MACE-MPA-0 (machine-learned potential) predicts that Sr2Pd2Ga (space group C2/c) has an enthalpy of formation of -0.68 eV per atom. r²SCAN+rVV10 gives ordered W2O3I2.5Br1.5 (space group P1) an enthalpy of formation of -1.40 eV per atom. vdW-DF3-opt1 predicts that ordered Ta0.5Nb0.5W (space group P4/mmm) (remark: doubtful: it includes the strain energy of another functional's geometry) has an enthalpy of formation of -0.08 eV per atom. GGA-PBEsol gives InAl3As3Sb (space group P3m1) an enthalpy of formation of -0.26 eV per atom. DFT-LDA predicts that Hf2SSe5Sn (space group Cm) (remark: doubtful: it includes the strain energy of another functional's geometry) has an enthalpy of formation of -0.97 eV per atom. r²SCAN predicts that Ag2In4LaPd (space group R-3m) has an enthalpy of formation of -0.38 eV per atom. r²SCAN gives Ge4SiSn (space group I-4m2) an enthalpy of formation of 0.06 eV per atom. TM gives Cu2NiTi (space group P4/nmm) (remark: doubtful: it includes the strain energy of another functional's geometry) an enthalpy of formation of -0.17 eV per atom. HSE gives BaCd2K2Te4 (space group C2/m) (remark: doubtful: it includes the strain energy of another functional's geometry) an enthalpy of formation of -1.12 eV per atom. r²SCAN predicts that Ag3Cu3La2Sr (space group P-62m) has an enthalpy of formation of -0.19 eV per atom. PET-MAD-S 1.6 (machine-learned potential) predicts that Hf2S6Se2SnTi (space group Cm) (remark: doubtful: it includes the strain energy of another functional's geometry) has an enthalpy of formation of -1.33 eV per atom. MS-B86bl gives L12 Al3Dy an enthalpy of formation of -0.42 eV per atom. r²SCAN+SOC gives Zr2SeTe3 (space group P-3m1) (remark: doubtful: it includes the strain energy of another functional's geometry) an enthalpy of formation of -1.18 eV per atom. PET-OMat-S (machine-learned potential) gives AgHf2Zn2 (space group P4/mbm) an enthalpy of formation of -0.14 eV per atom. HSE gives AlCuNi2 (space group I4/mmm) (remark: doubtful: it includes the strain energy of another functional's geometry) an enthalpy of formation of -0.39 eV per atom. As measured, AlCuNi2 (alloy, Pm-3m) has a formation enthalpy of -0.4032 eV/atom (high-temperature direct reaction calorimetry). GGA-PBEsol predicts that HfZr3Co4Zn4 (space group Cm) has an enthalpy of formation of -0.40 eV per atom. GGA-PBEsol gives ordered Cd0.75Zn0.25S0.25Te0.75 (space group Amm2) an enthalpy of formation of -0.38 eV per atom. GGA-PBEsol gives ordered Sc2Al0.25In0.75Se (space group R-3m) an enthalpy of formation of -1.02 eV per atom. optB88-vdW gives Ge3Ta5Ti (space group R3) (remark: doubtful: it includes the strain energy of another functional's geometry) an enthalpy of formation of 0.07 eV per atom. r²SCAN gives Cd2Mg3S4Se2Zn (space group P1) an enthalpy of formation of -1.22 eV per atom. GGA-PBEsol predicts that Hf5N8Sc3 (space group R-3m) has an enthalpy of formation of -2.03 eV per atom. optB86b-vdW predicts that Ir3Si2 (space group P-3m1) (remark: doubtful: it includes the strain energy of another functional's geometry) has an enthalpy of formation of -0.57 eV per atom. PET-OMat-S (machine-learned potential) gives Co2SnTi (space group P4/mmm) an enthalpy of formation of -0.23 eV per atom. As measured, Co2SnTi (Fm-3m) has a formation enthalpy of -154 kJ/mol (powder, 298 K, high-temperature direct synthesis calorimetry). GGA-PBEsol gives Ta2W5 (space group C2/m) an enthalpy of formation of -0.09 eV per atom. HSE gives Ti3VZnAlC2 (space group Cm) (remark: doubtful: it includes the strain energy of another functional's geometry) an enthalpy of formation of -0.71 eV per atom. r²SCAN-L predicts that PtPd2Cu (space group Cmcm) (remark: doubtful: it includes the strain energy of another functional's geometry) has an enthalpy of formation of -0.05 eV per atom. PET-MAD-S 1.6 (machine-learned potential) gives Pd2Y3Zn (space group P-3m1) an enthalpy of formation of -0.74 eV per atom. TM gives Hf2Ni2Si3Zr (space group C2/m) (remark: doubtful: it includes the strain energy of another functional's geometry) an enthalpy of formation of -1.00 eV per atom. rMS-RPBEl predicts that AuBiIn (space group P63mc) (remark: doubtful: it includes the strain energy of another functional's geometry) has an enthalpy of formation of -0.10 eV per atom. MACE-MPA-0 (machine-learned potential) predicts that CaIrMg2 (space group Cmcm) has an enthalpy of formation of -0.36 eV per atom. r²SCAN predicts that Al2Au6Ni7Pd (space group C2) has an enthalpy of formation of -0.13 eV per atom. MACE-MPA-0 (machine-learned potential) predicts that ordered LaAs0.2P0.6Sb0.2 (space group Cm) has an enthalpy of formation of -1.50 eV per atom.